Computed values

MgTi2Pt2 in P4/mbm, neutral C interstitial, 30-atom cell / HSE06 / DOS near EF (about ±0.4 eV) 0.372 states/eV per atom
rhombohedral potassium niobate in R3m, substitutional Se impurity at the Nb site (Se_Nb), 1/9 substitution / r2SCAN+rVV10 / theoretical maximum bandgap in the neighbourhood of the Fermi energy 1.923 eV / theoretical gap between the highest occupied and lowest unoccupied levels 0.713 eV
PtFeO2, (11-20) film, about 8 Å thick (on the ordered crystal's own axes), with Ni for the outermost Fe / HSE06 (remark: doubtful: the cells may be in different spin or electronic states, so their differences needn't come from the stated change) / net magnetization 0.39 μB per atom
rhombohedral Sc2Cu3Ga in R-3m, substitutional Li impurity at the Ga site (Li_Ga), 1/4 substitution / r²SCAN / unit-cell parameter a 5.084 Å / c-axis lattice parameter 12.29 Å / mean dopant–neighbour distance over the 6 closest atoms 2.505 Å / change in cell volume per atom 0.149 %
Cd2HgTe3 in P3m1, neutral H interstitial, 36-atom cell, from the pure elements / PBEsol (remark: doubtful) / formation energy E_f 1.20 eV
tetragonal Li2RaSiS4 (100) surface in I-42m, 16.5-Å-thick slab / PBEsol / theoretical minimum vertical band gap 2.577 eV
tetragonal lanthanum orthoantimonate (LaSbO4) in I41/a / MACE-MPA-0 (machine-learned potential) / enthalpy of formation -2.50 eV/atom
CaMg4Rh in Pmma, Ag substituting for Mg (6-fold site), 1 in 16 / LDA / DOS near EF (about ±0.4 eV) 0.491 states/eV per atom
Al2GeO5 in Cmcm, (001) surface, 4.7 Å film / WC / ionization potential (IP) 5.74 eV
tetragonal YCuOSe (100) surface in P4/nmm, 5.8-Å-thick slab / HSE06 / ionization potential (IP) 3.88 eV
monoclinic TiSn2Pt2Se10 in C2/m, two-dimensional crystal, 1 monolayer / HSE06+D3(BJ) / theoretical band gap 0.89 eV
trigonal Ti6Sn2O (0001) surface in P-3m1, 4.7-Å-thick slab / r²SCAN / surface energy γ 1.89 J m-2
TaSiP in P4/nmm / PBEsol / lowest zone-center optical phonon frequency (negative if imaginary) 96.38 1/cm
trigonal NaLiZnTe2 (11-20) surface in P3m1, 8.8-Å-thick slab / r2SCAN+SOC (remark: doubtful: it includes the strain energy of another functional's geometry) / surface energy γ 0.29 J m-2
PbSnSeTe in P2/m, neutral Pb-on-Sn antisite, 32-atom cell, from the pure elements / WC (remark: doubtful: it includes the strain energy of another functional's geometry) / formation energy E_f -0.12 eV
triclinic Ge15Si in P1, neutral Ge vacancy defect (Vac_Ge) (site 8 of 15), supercell size: 32 atoms, chemical potential limit: Ge-rich / r²SCAN (remark: doubtful) / formation energy E_f 2.56 eV
tetragonal CdSiN2 in I-42d / HSE06 / enthalpy of formation -0.61 eV/atom
orthorhombic Na2PdS2 in Cmc21, substitutional Pb impurity at the Na site (Pb_Na) (7-fold site), 1/12 substitution / HSE06 / theoretical maximum bandgap in the neighbourhood of the Fermi energy 1.681 eV / theoretical gap between the highest occupied and lowest unoccupied levels 0.000 eV
NiAs-type scandium monotelluride (11-20) surface in P63/mmc, 6.1-Å-thick slab / r2SCAN+SOC / DOS near EF (about ±0.2 eV) 0.699 states/eV per atom
Heusler MnCo2Si in Fm-3m / PBEsol / DOS near EF (about ±0.4 eV) 0.381 states/eV per atom / spin polarization around the Fermi energy 62.08 % / maximum atom-resolved spin moment 2.916 μ_B [expt.: ordered moment 3.6 μB (L21, for Mn)]
monoclinic MnPdO4 in C2/m, two-dimensional crystal, 2L / HISS (remark: not the ground state) / mh* (harmonic average over directions) 3.442 m_0 / maximum atom-resolved spin moment 2.865 μ_B
alpha-strontium metatantalate, substitutional Br impurity at the O site (Br_O) (site 2 of 4), 1/24 substitution / r²SCAN / total magnetic moment per cell 0.918 μ_B / maximum atom-resolved spin moment 0.149 μ_B
RhAuIn4 in P4/mmm, (101) surface, 14.8 Å film / HSE06 / electron work function 4.05 eV
tetragonal Sc4RuZn in P4/mmm, neutral Ru-on-Sc antisite defect (Ru_Sc) (4-fold site), 24-atom simulation cell, with respect to the elemental phases / PBEsol (remark: doubtful) / formation energy E_f 0.47 eV
orthorhombic Sr2Sn in Pnma / PBEsol / cell volume per atom 36.6 A^3/atom [expt.: volume 37.94 Å³/atom (diffraction)]
cubic BaPbUCoO6 in F-43m / r²SCAN / enthalpy of formation -2.43 eV/atom
hexagonal Sc6ZnBi2 in P-62m / SevenNet-l3i5 (machine-learned potential) / Voigt–Reuss–Hill shear modulus 21.78 GPa / polycrystalline Young's modulus (Hill) 58.22 GPa / elastic stiffness constant C11 90.47 GPa / elastic stiffness constant C12 44.61 GPa / elastic stiffness constant C13 50.21 GPa / elastic stiffness constant C33 66.94 GPa
tetragonal Rb4OBr2 (100) surface in I4/mmm, 8.1-Å-thick slab / PBEsol / ionization potential (IP) 2.25 eV
monoclinic In4GaAs3N2 in C2/m / SCAN+rVV10 / theoretical band gap 0.00 eV
tetragonal Hf2O in P42/mnm / HSE06 / DOS near EF (about ±0.4 eV) 0.336 states/eV per atom
monoclinic In3Ga4AsSb6 in Cm, neutral In-on-Sb antisite defect (In_Sb) (site 1 of 6), periodic cell with 42 atoms / HSE06 (remark: doubtful: the moment doesn't fit the electron count, so bands are partly filled on this k-mesh) / theoretical gap between the highest occupied and lowest unoccupied levels 0.000 eV / total magnetic moment per cell 1 μ_B / maximum atom-resolved spin moment 0.075 μ_B
rhombohedral CaPdAgZn in R3m, substitutional Li impurity at the Pd site (Li_Pd), 1/8 substitution / r²SCAN / DOS near EF (about ±0.4 eV) 0.392 states/eV per atom